Calculated properties

With r2SCAN+rVV10 and r2SCAN, we obtain for PbV2O6 (C2/m) a position of the strongest Raman peak of 966 1/cm, a strongest Raman peak area as % of total spectral area of 24, a scattering efficiency of the strongest Raman line of 1900 ×10⁻⁹ per cm per sr, a Raman scattering efficiency dS/dΩ summed over all modes of 7800 ×10⁻⁹ per cm per sr and a mean optical dielectric constant of 5.20.
Measurements on MoSe2 (P63/mmc) find an electronic permittivity of 17.1 (2H, in the basal plane, infrared reflectivity). Calculations on 2H-molybdenum diselenide with r2SCAN+rVV10 and r2SCAN yield a position of the strongest Raman peak of 248 1/cm, a strongest Raman peak area as % of total spectral area of 79, a scattering efficiency of the strongest Raman line of 3600 ×10⁻⁹ per cm per sr, a Raman scattering efficiency dS/dΩ summed over all modes of 4600 ×10⁻⁹ per cm per sr and a mean optical dielectric constant of 12.78.
Calculations on GaAl2(PO4)3 (C2) with r²SCAN yield a position of the strongest Raman peak of 225 1/cm, a strongest Raman peak area as % of total spectral area of 17, a scattering efficiency of the strongest Raman line of 19 ×10⁻⁹ per cm per sr, a Raman scattering efficiency dS/dΩ summed over all modes of 110 ×10⁻⁹ per cm per sr and a mean optical dielectric constant of 2.41.
With r²SCAN, we obtain for Sr2ZnSi2O7 (strontium zinc silicate) (P-421m) a position of the strongest Raman peak of 899 1/cm, a strongest Raman peak area as % of total spectral area of 27, a scattering efficiency of the strongest Raman line of 23 ×10⁻⁹ per cm per sr, a Raman scattering efficiency dS/dΩ summed over all modes of 86 ×10⁻⁹ per cm per sr and a mean optical dielectric constant of 2.83.
Calculations on HfP2S6 (Fdd2) with r2SCAN+rVV10 and r2SCAN yield a position of the strongest Raman peak of 391 1/cm, a strongest Raman peak area as % of total spectral area of 34, a scattering efficiency of the strongest Raman line of 940 ×10⁻⁹ per cm per sr, a Raman scattering efficiency dS/dΩ summed over all modes of 2800 ×10⁻⁹ per cm per sr and a mean optical dielectric constant of 4.79.
Experimentally, LiGaO2 (Pna21) has an electronic permittivity of 3.02 (along c, by spectroscopic ellipsometry). With r²SCAN, we obtain for LiGaO2 (lithium gallate) (Pna21) a position of the strongest Raman peak of 508 1/cm, a strongest Raman peak area as % of total spectral area of 42, a scattering efficiency of the strongest Raman line of 78 ×10⁻⁹ per cm per sr, a Raman scattering efficiency dS/dΩ summed over all modes of 190 ×10⁻⁹ per cm per sr and a mean optical dielectric constant of 3.11.
Experimentally, TiO2 (rutile, P42/mnm) has an electronic permittivity of 7.37 (weighted mean over directions). With r²SCAN, we obtain for titanium dioxide-II (Pbcn) a position of the strongest Raman peak of 177 1/cm, a strongest Raman peak area as % of total spectral area of 19, a scattering efficiency of the strongest Raman line of 1200 ×10⁻⁹ per cm per sr, a Raman scattering efficiency dS/dΩ summed over all modes of 6200 ×10⁻⁹ per cm per sr and a mean optical dielectric constant of 6.69.
With r²SCAN, we obtain for LiRuIn2 (Fm-3m) a position of the strongest Raman peak of 146 1/cm.